First-principles data

O5Sc2SeSr3 [P4/mmm, no. 123]; HSE06; theoretical least direct gap: 4.27 eV
Fe2PdSe3 [Cmme, no. 67]; r2SCAN+rVV10; net moment: 0.00 μB per atom
InPd3Si4 [P-1, no. 2]; r2SCAN; density: 6.61 g/cm³; energy above competing phases: 71 meV/atom; cohesive energy: 4.52 eV/atom; states at Fermi level: 0.23 per eV per atom
La6O10 [C2/m, no. 12]; r2SCAN; theoretical band gap: 4.01 eV
As2Ba5C [I4/m, no. 87]; r2SCAN; largest atomic moment: 0.02 μB; magnetisation: 0.01 T; size of the spin polarisation at Fermi level: 18 %
BeP2Zn [Cmcm, no. 63]; r2SCAN; theoretical band gap: 0.00 eV
B4Co3Mn [Pm, no. 6], (012) face; r2SCAN; surface energy: 2.04 J/m²
Al2FeMn2 [I4/mmm, no. 139]; r2SCAN; largest atomic moment: 3.01 μB; magnetisation: 0.00 T; size of the spin polarisation at Fermi level: 0.00 %; lead of parallel spins over the best other order: -32 meV per magnetic atom
AlCNSi [P3m1, no. 156]; diffusion Monte Carlo on cohesion (with LDA's fixed nodes, against r2SCAN); correction by diffusion Monte Carlo to the cohesive energy: 0.02 eV per atom
Mn3VO4 [Cmmm], start: HSE06; DFT (HSE06); band gap of the HSE06 run from which G0W0 starts: 2.14 eV
O5V2 [P21/c, no. 14]; HSE06; theoretical least direct gap: 2.51 eV [measured: O5V2 (Pmmn): smallest direct gap 2.3 eV (powder, diffuse reflectance)]
MoN5Zr3 [P-4, no. 81]; r2SCAN; net moment: 0.00 μB per atom
Cu3Ru3Ti4 [P4/mmm, no. 123]; r2SCAN; net moment: 0.00 μB per atom
CrF3 [P21/c, no. 14]; r2SCAN+U; largest atomic moment: 2.39 μB; magnetisation: 0.00 T; lead of parallel spins over the best other order: -10 meV per magnetic atom [measured: CrF3 (rhombohedral VF3 type, R-3c): ordered moment 3 μB (for Cr, neutron diffraction)]
CFeO4Tl [P-1, no. 2]; r2SCAN+U; volume: 12.8 Å³ per atom
CaH6Pt [R-3m, no. 166]; r2SCAN (remark: the crystal is unstable); energy to give off H2: 0.17 eV per molecule
AuMn3 [P4/mmm, no. 123]; r2SCAN; volume: 15.5 Å³ per atom
MnP-type AsCo, double counting: fixed, bands: pbesol, kelvin: 600; PBEsol+DMFT at 600 K with a fixed double counting; magnetic ions' share of the states at the poorer edge of the gap by DMFT, taken as 0 if there is no gap or a wide band sets it: 0.00 %
β-Ni2O7P2; r2SCAN+U; shear modulus: 69 GPa; Young's modulus: 178 GPa
AcCoO3 [Pm-3m, no. 221]; r2SCAN+U; energy of formation: -2.54 eV per atom
CuNiW2 [P-1, no. 2]; r2SCAN (remark: the magnetic order is undecided); largest atomic moment: 0.86 μB; magnetisation: 0.00 T; size of the spin polarisation at Fermi level: 0.00 %; lead of parallel spins over the best other order: 0.0 meV per magnetic atom
CuFFeO2 [P4/nmm, no. 129]; r2SCAN+U; volume: 11.6 Å³ per atom
BaCaCl4F16 [P422]; r2SCAN+rVV10; density: 2.84 g/cm³; cohesive energy: 2.74 eV/atom
TiMoO4F2 [Pc]; HSE06; theoretical least direct gap: 3.33 eV